According to HSE, cubic CdRbCl3 (remark: doubtful: it includes the strain energy of another functional's geometry) has an E_form of -1.56 eV/atom. Measurements on CdRbCl3 (Pnma) find a formation enthalpy of -856.3 kJ/mol (by solution calorimetry). At the PBEsol+SOC level, Ir3Pd3PtFe (space group Pmm2) (uud state) shows an average DOS within approximately ±0.4 eV of the Fermi level of 1.129 states/eV per atom, a maximum spin magnetic moment on a single atom of 2.851 μB, a largest orbital moment magnitude on any atom of 0.109 μB and an energy referenced to the calculation started from parallel spins of -28.89 meV per Fe atom. According to r²SCAN, A15 Nb3Al (space group Pm-3n) (-1% uniaxial strain along [001]) has a volume per atom of 17.4 Å³ per atom. At the WC level, RuRh6Cr (space group P4/mmm) shows an average DOS within approximately ±0.2 eV of the Fermi level of 1.126 states/eV per atom, a near-E_F spin polarization of 12.41 % and a maximum spin magnetic moment on a single atom of 1.797 μB.